Computed values

* α-SnSe in No. 62, (011) face, outermost layer Se, subsurface Sn, from the bulk band edges: HSE06 IP 5.05 eV; vs experiment: SnSe (orthorhombic (GeS-type, Pnma)): ionisation energy = 4.92 eV ((100) face, XPS secondary cut-off)
* hafnon (HfSiO4), Si-site P complexed with Si-site P: HSE06 (remark: some electrons of P_Si–P_Si(-4) may be the host's own; P_Si–P_Si(-4) may not be converged) total magnetisation (charge state -4) 0 μB
* BeCd3Te4 in No. 121, Cd-site Ni, 2a (0, 0, 0): HSE06 charge-state transition level (0/-) referenced to the VBM 1.05 eV, charge-state transition level (0/-) under the CBM 1.02 eV
* ordered Mg0.2Hg0.8S in No. 119, (001) face, outermost layer half a plane of Hg, subsurface S, Hg, S and Mg, from the bulk band edges: HSE06 electron affinity 4.99 eV
* cubic diamond (C), substitutional Pt atom, Δμ at the growth limit of lowest defect ΔHf: r2SCAN with HSE06 band edges formation energy with the Fermi level at midgap 13.16 eV
* Al2ErGe2 in No. 164, (10-10) face, outermost layer half a plane of Er, subsurface AlGe: r2SCAN surface relaxation Δz of the outer Er atoms (relative to the slab center, outward positive) -0.36 angstrom
* GaAs, Fe interstitial, Δμ at the growth limit of lowest defect ΔHf: r2SCAN with HSE06 band edges formation energy with the Fermi level at midgap 2.42 eV
* CaScS2F in P4/nmm, (001) surface, ending in S over Sc, from the bulk band edges: r2SCAN electron affinity 5.05 eV
* SnF4 in No. 139, Sn-site Ga, Δμ at the growth limit of lowest defect ΔHf: r2SCAN+rVV10 with HSE06 band edges (remark: further charges may be stable) ΔEf(q = 0) with the Fermi energy at the VBM 1.24 eV, ΔEf(q = -1) with the Fermi energy at the VBM 4.08 eV
* Al5As3S3 in No. 25, vacant Al site, 1a (0, 0, 0), allowed μi giving the lowest defect ΔHf: r2SCAN with HSE06 band edges (remark: further charges may be stable) formation energy with the Fermi level at midgap 2.63 eV
* TiUBaO6 in No. 14, (011) face, outermost layer Ba, subsurface O, O and TiO, from the bulk band edges: HSE06 IP 6.33 eV
* Sn3Ag2Se4 in No. 12, (110) face, outermost layer Sn, subsurface AgSe, from the bulk band edges: r2SCAN+rVV10 electron affinity 4.30 eV
* MoLu2O6 in No. 121, (101) face, outermost layer LuO, subsurface O, from the bulk band edges: HSE06 electron affinity 3.05 eV
* Al4La in No. 139, (101) face, outermost layer half a plane of La, subsurface Al: r2SCAN tensile surface stress τ averaged over in-plane directions 0.8 N/m
* Sr2AlNbO6 in Fm-3m, Al on Nb's site: r2SCAN with HSE06 band edges charge-state transition level (-/2-) referenced to the VBM 1.23 eV, charge-state transition level (-/2-) under the CBM 3.28 eV
* monoclinic Y2O3: r2SCAN with HSE06 band edges p-type Fermi-level pinning energy relative to the valence band maximum 1.07 eV